Simulation summary

crystal	symmetry	system	observed	functional	result
Ni₅Cu₃In₄	P3m1	-	-	r2SCAN meta-GGA	calculated E_gap 0.00 eV
Sn₃Se₄S₂	-	2D form, +2% uniaxial strain in its plane, at right angles to a shortest lattice vector, other dimensions held	-	r2SCAN meta-GGA	valence band maximum below the vacuum level 6.63 eV
K₂Ca₂AsBi	P4mm	-	-	DFT (PBEsol)	Hill shear modulus 10.17 GPa; Hill-averaged Young's modulus 26.14 GPa; single-crystal elastic constant C11 41.46 GPa; single-crystal elastic constant C12 3.94 GPa; single-crystal elastic constant C13 14.60 GPa
ordered W₀.₅Mo₀.₅Co₃	P-6m2	+0.5% biaxial strain in the (0001) plane	-	DFT (PBEsol)	net magnetic moment μ 0.19 μB/atom
ordered Hf₀.₇₅Zr₀.₂₅N	C2/m	-1.5% uniaxial strain along [010]	-	DFT (PBEsol)	DOS near E_F (about ±0.2 eV) 0.297 states/eV per atom; total energy per atom referenced to zero strain 3.151 meV atom⁻¹; σ (uniaxial, tension positive) -5.665 GPa
Li2NbSe2	P-4m2	+1.6% biaxial strain in the (001) plane	-	r2SCAN meta-GGA	ε_zz (z normal to the (001) plane) -1.370 %
potassium hexabromoselenate (K₂SeBr₆)	Fm-3m	+2% uniaxial strain along [110]	unstrained K2SeBr6 (Fm-3m): volume 30.91 Å³/atom (diffraction)	MACE-MPA-0+D3(BJ) (machine-learned potential)	cell volume per atom 32.4 Å^3/atom
Cd2MnZnTe4	Cm	-	-	DFT (PBE)	enthalpy of formation -0.36 eV per atom